C14H14CdCl2N2O (P-1): calculated and measured properties

Volume: calculated: r2SCAN+D3(BJ) 10.93 Å³/atom; HSE06+D3 11.23 Å³/atom; r2SCAN+rVV10 10.81 Å³/atom; rVV10 10.93 Å³/atom | expt.: 11.64 Å³/atom (293 K, diffraction)